DFT results

Task: estimate the DFT (PBEsol) result for Zn substituting for Ga in InGaAl2N4 [P-42m] (under +1% of biaxial strain in the (001) plane, 1 in 4).
Answer: ΔE_sub 2.42 eV

Q: What does r2SCAN+rVV10 give for a neutral Al-on-P antisite defect in AlPS₂Se₂ [P4̄] (24-atom supercell, referenced to the pure elements) (remark: doubtful: it includes the strain energy of another functional's geometry)?
A: The defect formation enthalpy ΔHf is 0.38 eV.

Task: estimate the PBE+U result for the (100) surface of Mg3Zn2O5 [C2/m] (12.9 Å film).
Answer: calculated bandgap energy 0.00 eV

Task: estimate the HSE06@PBE result for AlGaO₃(112̄0) surface [R3c] (9.9 Å thin film).
Answer: ionization potential 8.41 eV

Q: What does revPBE give for PtYZn(110) surface [I4mm] (12.4 Å thin film)?
A: The work function is 3.40 eV.

Q: What does PBEsol+D3(BJ) give for Hg substituting for Ga in a sheet of gallium selenide (with 12.5% mercury and -1% equibiaxial strain in the sheet plane) (remark: doubtful: the moment doesn't fit the electron count, so bands are partly filled on this k-mesh)?
A: The total magnetic moment per cell is 0.750 μB and the largest on-site spin moment is 0.066 μB.

Q: What does PBE+D3(BJ) give for I substituting for Se (site 3 of 3) in ordered In₀.₅Ga₀.₅Se₀.₇₅Te₀.₂₅ [P3m1] (sublattice concentration 1/12) (remark: doubtful)?
A: The ΔE_sub is 0.78 eV.

Q: What does HSE06@PBE give for GaInS₃ [R32] (remark: doubtful: the k-points may have missed a band edge, or a crossing of bands)?
A: The calculated largest gap near EF is 1.115 eV and the calculated HOMO-LUMO energy gap ΔEHL is 1.115 eV.
Experiment gives GaInS3 (P61) a band gap of 2.73 eV (imaging spectroscopic ellipsometry).

Task: estimate the DFT (PBE) result for ordered La₆Al₀.₅Ga₀.₅As [I4/mmm].
Answer: density of states within about 0.4 eV of the Fermi energy 1.203 states/eV per atom and enthalpy of mixing ΔH_mix from the P4/mmm end members La₆GaAs and La₆AlAs 0.141 meV atom⁻¹

Task: estimate the DFT-LDA result for Sn substituting for As (site 3 of 6) in As₆Ga₅In [Pm] (Sn doping level: 8.33%).
Answer: calculated HOMO-LUMO energy gap ΔEHL 0.000 eV

Q: What does DFT (PBEsol) give for a neutral W vacancy (next to 4 Nb and 4 W) in NbW₄ [I4/mmm] (supercell of 25 atoms)?
A: The density of states within about 0.4 eV of the Fermi energy is 0.545 states/eV per atom.

Task: estimate the DFT (PBE) result for F₆KRbRh [F4̄3m] (remark: doubtful).
Answer: density of states within about 0.4 eV of the Fermi energy 0.466 states/eV per atom and spin polarisation in the vicinity of the Fermi level -75.64 %

Task: estimate the r2SCAN meta-GGA result for C₃GePbSi₂Sn [Pm].
Answer: density 6.369 g/cm^3, average nearest-neighbor distance ⟨dNN⟩ 2.033 Å, unit-cell edge length a 5.103 Å, unit-cell edge length b 3.547 Å, lattice constant c 7.071 Å and conventional-cell β 91.32 deg

Q: What does optB88-vdW give for a two-dimensional structure of ordered MoS₁.₅Se₀.₅ [P2₁/m] (1-layer) (remark: doubtful)?
A: The E_vac − E_CBM is 4.50 eV.

Task: estimate the DFT (PBEsol) result for a neutral C interstitial in C₂SiTa [P6₃mc] (32-atom supercell, referenced to the pure elements) (remark: doubtful: it includes the strain energy of another functional's geometry).
Answer: defect formation enthalpy ΔHf 1.66 eV

Q: What does SevenNet-0 (machine-learned potential) give for a neutral Ti vacancy in a sheet of MgSnTe₄Ti (28-atom supercell, referenced to the pure elements)?
A: The defect formation enthalpy ΔHf is 1.50 eV.

Q: What does DFT (PBEsol) give for NaCl-type holmium monosulfide(110) surface (3.9 Å thin film)?
A: The spin polarisation in the vicinity of the Fermi level is -95.96 % and the largest on-site spin moment is 3.330 μB.

Q: What does DFT-LDA give for a two-dimensional structure of BiS₃Sb₃Te₃ [Cm] (1-layer) (remark: doubtful)?
A: The E_vac − E_CBM is 4.35 eV.

Q: What does DFT (PBEsol) give for O₈PbZr₃ [Cmmm]?
A: The hole eff. mass (directional harmonic avg.) is 1.844 mₑ.

Task: estimate the r2SCAN meta-GGA result for Ge substituting for Al in ordered CuIn₀.₅Al₀.₅O₂ [R3̄m] (sublattice concentration 1/4) (remark: doubtful).
Answer: ΔE_sub 5.23 eV

Task: estimate the PET-MAD-S 1.6 (machine-learned potential) result for α-calcium fluoride(111) surface (15.9 Å thin film).
Answer: γ_surf 0.50 J/m^2
As measured, it has a surface energy of 0.45 J/m² (fluorite, single crystal, (111) face, cleavage).

Task: estimate the r2SCAN meta-GGA result for a two-dimensional structure of Hf₃Se₅Te.
Answer: ionization potential 5.64 eV

Q: What does HSE06@PBE give for the (001) surface of anatase HfO2 [I41/amd] (10.5 Å film)?
A: The E_vac − E_CBM is 1.64 eV.
Experiment gives HfO2 (phase not stated) an electron affinity of 2.5 eV.

Q: What does DFT (PBEsol) give for Zn substituting for Ga (site 2 of 2) in ordered Ga₀.₅Al₀.₅As [Cm] (sublattice concentration 1/9)?
A: The ΔE_sub is 0.87 eV.